DFT results

HfTa3Os8Al4 in #221, spin polarisation off; r²SCAN; mean atomic volume: 15 Å3/atom
(C2H3N)2(I2) in #12; r²SCAN+D4; mean atomic volume: 16 Å3/atom
vacancy-ordered double perovskite K2PdCl6 in Fm-3m; r²SCAN+rVV10; mean atomic volume: 25 Å3/atom; vs measured: volume = 24.86 Å³/atom (diffraction)
NaAgFe2O4 in P21; r²SCAN+U; mean atomic volume: 14 Å3/atom
TiTa4As3P2 in #194, spin polarisation off; r²SCAN; mean atomic volume: 17 Å3/atom
Sc3Hf in P-6m2; GGA-PBE; mean atomic volume: 24 Å3/atom
Cs4FeO3 in P-1; r²SCAN+rVV10; mean atomic volume: 26 Å3/atom
VRh2Pd2 in #65; r²SCAN; mean atomic volume: 14 Å3/atom